- Co₉LuMg₂ (P6₃/mmc): PBE length of lattice vector a 4.859 Å, lattice constant c 15.65 Å
- AgBr₂Mn (R3m): PBEsol length of lattice vector a 3.688 Å, lattice constant c 24.90 Å, ρ_calc 5.480 g/cm^3, mean distance to the closest neighbouring atom 2.516 Å
- kappa-Al₂O₃, -1.2% biaxial strain in the (010) plane: r2SCAN length of lattice vector a 4.776 Å, unit-cell parameter b 8.389 Å, lattice constant c 8.825 Å, ρ_calc 3.831 g/cm^3, mean distance to the closest neighbouring atom 1.791 Å, shortest bond length from Al to its first coordination sphere 1.734 Å [measured: Al2O3 (Pna21): a = 4.834, b = 8.31, c = 8.935 Å (diffraction, on the paper's own axes); unstrained Al2O3 (κ, Pna21): density 3.72 g/cm³]
- AlAs₄Ga₂In (Cm), +0.75% uniaxial strain along [001]: LDA length of lattice vector a 13.39 Å, unit-cell parameter b 4.037 Å, lattice constant c 7.071 Å, ρ_calc 5.124 g/cm^3, mean distance to the closest neighbouring atom 2.450 Å, shortest bond length from As to its first coordination sphere 2.414 Å
- TiMo2N3 (P-6m2): PBEsol length of lattice vector a 2.844 Å, lattice constant c 16.61 Å, ρ_calc 8.044 g/cm^3, mean distance to the closest neighbouring atom 2.142 Å
- Cl₄CsIn (P4₂/nmc), at 8 GPa: PBEsol length of lattice vector a 6.523 Å, lattice constant c 7.601 Å, ρ_calc 3.999 g/cm^3, mean distance to the closest neighbouring atom 2.444 Å, shortest bond length from In to its first coordination sphere 2.308 Å, longest center-to-vertex distance in the In coordination polyhedron 2.308 Å
- CO₆Sn₂ (C2): PBEsol (remark: doubtful) length of lattice vector a 7.715 Å, unit-cell parameter b 4.628 Å
- Sb2S2Te (I4/mmm): r2SCAN length of lattice vector a 4.504 Å, lattice constant c 12.66 Å, ρ_calc 5.629 g/cm^3, mean distance to the closest neighbouring atom 2.856 Å, shortest bond length from Te to its first coordination sphere 3.632 Å, longest center-to-vertex distance in the Te coordination polyhedron 3.884 Å
- N₂OZr₂ (P2₁/m), started as P21/m: PBE length of lattice vector a 4.322 Å, unit-cell parameter b 3.478 Å, lattice constant c 8.751 Å, ρ_calc 5.819 g/cm^3, mean distance to the closest neighbouring atom 2.089 Å, angle β between the conventional lattice vectors a and c 100.6 degrees
- InN₄Sc₂Y (P4mm): PBE length of lattice vector a 3.302 Å, lattice constant c 9.393 Å, ρ_calc 5.670 g/cm^3, mean distance to the closest neighbouring atom 2.243 Å, shortest bond length from Y to its first coordination sphere 2.341 Å, longest center-to-vertex distance in the Y coordination polyhedron 2.449 Å
- HfN₃TiV (I4mm): PBEsol length of lattice vector a 3.032 Å, lattice constant c 12.91 Å, ρ_calc 8.933 g/cm^3, mean distance to the closest neighbouring atom 2.054 Å, shortest bond length from Ti to its first coordination sphere 1.994 Å, longest center-to-vertex distance in the Ti coordination polyhedron 2.289 Å
- cubic perovskite O₃PbSn (Pm3̄m), at 7.5 GPa: r2SCAN length of lattice vector a 4.022 Å, ρ_calc 9.545 g/cm^3, mean distance to the closest neighbouring atom 2.177 Å, shortest bond length from Sn to its first coordination sphere 2.011 Å, longest center-to-vertex distance in the Sn coordination polyhedron 2.011 Å, ΔV/V0 -3.916 % [measured: O3PbSn (phase not stated) at ambient pressure: density 8.1 g/cm³]